Calculated properties

tetragonal TiCrSi in P4/nmm, No. 129
functional: r2SCAN
maximum atomic magnetic moment μ_max: 2.51 μB
volume magnetization μ0M: 0.00 T
magnitude of the spin polarisation P at the Fermi energy: 0.0 %
energetic preference for ferromagnetism over the lowest-lying alternative ordering: -179 meV per magnetic atom

orthorhombic BaSi in Cmcm, No. 63
functional: r²SCAN+rVV10
average volume per atom: 31 Å3/atom
experiment: volume = 30.97 Å³/atom (diffraction)